Crystal & Space group & Case & experimental value & Method & Cell volume per atom [Å^3/atom] \\
\hline
tetragonal Cu$_2$HgPbS$_4$ & I$\bar{4}$2m, tetragonal & - & - & mBEEF & 22.4 \\
rhombohedral CuSc$_2$O & R3m, rhombohedral & -1.5% (0001) biaxial strain & - & LDA & 13.4 \\
monoclinic Na$_2$SnMg$_2$Te$_4$ & C2/m, monoclinic & - & - & HSE06 & 32.4 \\
rhombohedral CdGa$_4$As$_4$S & R3m, rhombohedral & - & - & PET-OMAD-S (machine-learned potential) & 23.1 \\
Ge1 Ru3 Si1 Zn1 & No. 139 & - & - & MACE-MPA-0 (machine-learned potential) & 13.4 \\
L1₁-ordered PtCu & - & - & - & PBEsol & 13.4 \\
CdInGaSnAs4 & I-4 & - & - & vdW-DF3-opt2 & 27.0 \\
tetragonal CdHg$_2$ZnTe$_4$ & I$\bar{4}$, tetragonal & - & - & MACE-MPA-0 (machine-learned potential) & 35.0 \\
CaIrO3-type MgGeO$_3$ & - & - & MgGeO3 (C2/c): volume = 10.88 Å³/atom (293 K, diffraction) & PET-MAD-S 1.6 (machine-learned potential) & 9.1 \\
trigonal MgZn$_2$S$_2$Se & P3m1, trigonal & +0.5% (0001) biaxial strain & - & PBEsol & 21.5 \\
monoclinic Li$_4$AuI$_2$Cl & P2/m, monoclinic & - & - & PBEsol & 21.5 \\
omega-phase Ti & - & -1.2% [1$\bar{1}$00] uniaxial strain & unstrained Ti (P63/mmc): volume = 17.66 Å³/atom (diffraction) & GFN1-xTB (tight binding) & 18.2 \\
trigonal In$_4$Al$_2$PBi$_5$ & P3m1, trigonal & - & - & PET-OMAD-S (machine-learned potential) & 33.6 \\
Cu2CdSnSeTe3 & Cm & +1.5% uniaxial strain along [010] & - & LDA & 27.7 \\
tetragonal ordered BeS$_{0.5}$Se$_{0.5}$ & P$\bar{4}$m2, tetragonal & +0.8% [110] uniaxial strain & - & PBEsol+D3(BJ) & 15.2 \\
NaAuC2 & P4/mmm & - & - & PET-MAD-S 1.6 (machine-learned potential) & 18.0 \\